orthorhombic AgCNS [#58] (+2% uniaxial strain along [001], other dimensions held) was studied in HSE06, where its calculated VBM–CBM gap equals 3.57 eV. In the lab, AgCNS (C2/c) shows a band gap of 3.4 eV (powder, nanostructure, diffuse reflectance).
ZnGaAsS [R3m] (+0.8% biaxial strain in the (0001) plane) was studied in HSE06, where its calculated VBM–CBM gap equals 1.81 eV.
FePd₂Al₃ [#123] was studied in PBEsol, where its calculated VBM–CBM gap equals 0.00 eV.
C₄H₉PO₄S [#7] (+2% uniaxial strain along [001]) was studied in r²SCAN+D3(BJ), where its calculated VBM–CBM gap equals 4.39 eV.
Within HSE06, germanium monoxide [#129] is found to have a calculated VBM–CBM gap of 2.65 eV.
copper manganese tin sulfide [#42] was studied in HSE06, where its calculated VBM–CBM gap equals 1.43 eV. Experimentally, Cu2MnSnS4 (stannite, I-42m) has a band gap of 1.59 eV (direct).
Within WC, RuFeZn4 [Pmmm] is found to have a calculated VBM–CBM gap of 0.00 eV.
yttrium monocarbide [#216] was studied in PBEsol, where its calculated VBM–CBM gap equals 0.00 eV.
LuNb₂Al₄ [#139] was studied in PBEsol+U, where its calculated VBM–CBM gap equals 0.00 eV.
Within r²SCAN+rVV10, gallium(II) sulfide [#166] (+2% biaxial strain in the (10-10) plane) is found to have a calculated VBM–CBM gap of 2.06 eV. As measured, GaS (3-layer polytype, R-3m) has a band gap of 2.55 eV (film, room-temperature photoluminescence).
VCrB2 [Cm] was studied in rSCAN, where its calculated VBM–CBM gap equals 0.00 eV.
Within HSE12, Si₃Ge₅O₁₆ [#1] (at 3 GPa) is found to have a calculated VBM–CBM gap of 6.64 eV.